DFT results

Calculations on orthorhombic YRuVO6 [Pmna] with r2SCAN meta-GGA yield an enthalpy of formation of -2.51 eV per atom.
Calculations on orthorhombic La5Mn3N8 [Pmmm] with r2SCAN meta-GGA yield an enthalpy of formation of -1.22 eV per atom.
Calculations on orthorhombic Sr2MnO3 [Pca21] with r2SCAN meta-GGA yield an enthalpy of formation of -2.59 eV per atom.
Calculations on SrCuScF6 [P321] with r2SCAN meta-GGA yield an enthalpy of formation of -3.49 eV per atom.
With r²SCAN+rVV10, we obtain for monoclinic CoRuWTe6 [P21] an enthalpy of formation of -0.20 eV per atom.
With r²SCAN+rVV10, we obtain for monoclinic MgZnS2 [P21/c] an enthalpy of formation of -1.23 eV per atom.
Calculations on monoclinic ScWGe2 [P21/m] with r2SCAN meta-GGA yield an enthalpy of formation of -0.18 eV per atom.
With r2SCAN meta-GGA, we obtain for tetragonal MnFe3Al8 [P4/mmm] an enthalpy of formation of -0.23 eV per atom.
With r²SCAN+rVV10, we obtain for monoclinic Nb5Te8 [P2/m] an enthalpy of formation of -0.53 eV per atom.
Calculations on monoclinic titanium trisulfide [P21/m] with r²SCAN+rVV10 yield an enthalpy of formation of -1.17 eV per atom.
Calculations on 2M-tungsten disulfide (spin-unpolarized) with r²SCAN+rVV10 yield an enthalpy of formation of -0.74 eV per atom. When WS2 (P63/mmc) is measured, the formation enthalpy is -259.4 kJ/mol (thermochemical tables).
Calculations on trigonal Mo2S7 [P3] with r²SCAN+rVV10 yield an enthalpy of formation of -0.62 eV per atom.
With r²SCAN+rVV10, we obtain for monoclinic NiPtS2 [Pm] an enthalpy of formation of -0.49 eV per atom.
With r²SCAN+rVV10, we obtain for BeGaSiP3 [Cc] an enthalpy of formation of -0.46 eV per atom.
Calculations on triclinic SnMoN [P-1] with r²SCAN+rVV10 yield an enthalpy of formation of -0.32 eV per atom.
Calculations on orthorhombic Sr2LaGaS5 [Pnma] with r2SCAN meta-GGA yield an enthalpy of formation of -2.00 eV per atom.
With r²SCANh, we obtain for triclinic LiMoS2 [P-1] an enthalpy of formation of -1.16 eV per atom.
Calculations on tetragonal BaSnN2 [P4/nmm] with r2SCAN meta-GGA yield an enthalpy of formation of -0.36 eV per atom.
With r²SCAN+rVV10, we obtain for rhombohedral Al3CO2 [R-3m] an enthalpy of formation of -1.66 eV per atom.
With r²SCAN+rVV10, we obtain for rhombohedral Cu3HgS8 [R-3] an enthalpy of formation of -0.16 eV per atom.
Calculations on Al2Sn3N4 [P-3m1] with r²SCAN+rVV10 yield an enthalpy of formation of -0.63 eV per atom.
With r²SCAN+rVV10, we obtain for monoclinic Hg2Zn3Te5 [C2] an enthalpy of formation of -0.38 eV per atom.
With r2SCAN meta-GGA, we obtain for rhombohedral Ru3B [R-3c] an enthalpy of formation of 0.15 eV per atom.
Calculations on cubic carbon tetrafluoride [I-43m] with optB86b-vdW yield an enthalpy of formation of -1.92 eV per atom.